Q: What does rVV10 give for CdThBr$_6$ (space group No. 12)?
A: The bulk modulus K is 20 GPa.

Task: estimate the AM05 result for KNaYScSe$_4$ (space group No. 10).
Answer: calculated lowest direct bandgap 1.494 eV

Task: estimate the DFT (r2SCAN) result for ordered In$_{0.25}$Ga$_{0.75}$P (space group No. 156).
Answer: heat of formation -0.4 eV/atom

Task: estimate the r2SCAN+rVV10 result for ReSTe (space group No. 187) (remark: without LO-TO splitting).
Answer: top zone-centre optical mode 392 cm^-1

Q: What does DFT-PBEsol give for NaAuH$_2$ (space group No. 166)?
A: The Hill-averaged shear modulus G$_H$ is 7.19 GPa, the polycrystalline Young's modulus (Hill) is 19.49 GPa, the C11 is 24.10 GPa, the C12 is 15.84 GPa and the C13 is 20.33 GPa.

Task: estimate the SG4 result for AuTi6Te2 (space group P-62m, no. 189).
Answer: average volume per atom 18 Å³ per atom

Q: What does PBEsol+DMFT give for Hf$_2$PtNiGe$_2$ (space group No. 115)?
A: The long-time d-shell moment in the paramagnet (maximum over sites) is 0.000 Bohr magnetons and the highest instantaneous on-site magnetic moment of the d electrons is 1.020 Bohr magnetons.

Q: What does HISS give for Nb$_4$InGeN$_2$ (space group No. 187)?
A: The electronic DOS in a window of about ±0.2 eV centered on the Fermi energy is 0.361 states/eV per atom.

Task: estimate the DFT (LDA) result for ZnAg$_5$ (space group No. 123).
Answer: C33 150.2 GPa, C44 70.26 GPa, Hill-averaged Poisson ratio 0.380, longitudinal sound velocity v$_l$ (polycrystalline) 4.130 km s⁻¹, v$_t$ (polycrystal) 1.818 km s⁻¹ and Debye temperature from elastic wave velocities 244.5 K

Task: estimate the DFT (r2SCAN) result for Hf$_3$ZrCN$_3$ (space group No. 221).
Answer: average volume per atom 12 Å³ per atom

Q: What does DFT (r2SCAN) give for ordered InSb$_{0.5}$P$_{0.5}$ (space group No. 8)?
A: The maximum phonon frequency at Γ (simulation cell) is 298.8 cm^-1 and the energy of mixing ΔE$_{mix}$ (reference states: InSb and InP, both in space group P63mc) is 54.04 meV/atom.

In experiments on YAu2In (Fm-3m), the volume is 20.47 Å³/atom (diffraction).
Q: What does hybrid DFT (HSE06) give for YAu2In (space group I4/mmm)?
A: The average volume per atom is 21 Å³ per atom.

Q: What does DFT (LDA) give for ordered Sn$_{0.125}$Ge$_{0.125}$Si$_{0.75}$ (space group No. 6)?
A: The average volume per atom is 21 Å³ per atom.

Task: estimate the SevenNet-0 (machine-learned potential) result for SbAsP$_6$ (space group No. 146) (remark: doubtful: it relaxed to a cell whose proportions differ from the given one's by over 8%).
Answer: average volume per atom 24 Å³ per atom

Task: estimate the hybrid DFT (HSE06) result for Ti$_2$GaN (space group No. 160) (remark: doubtful: it includes the strain energy of another functional's geometry).
Answer: heat of formation -1.3 eV/atom

When ScBa2TaO6 (Fm-3m) is measured, the band gap is 4.66 eV (powder, diffuse reflectance).
Q: What does sX-LDA give for ScBa$_2$TaO$_6$ (space group No. 38)?
A: The calculated VBM–CBM gap is 2.4 eV.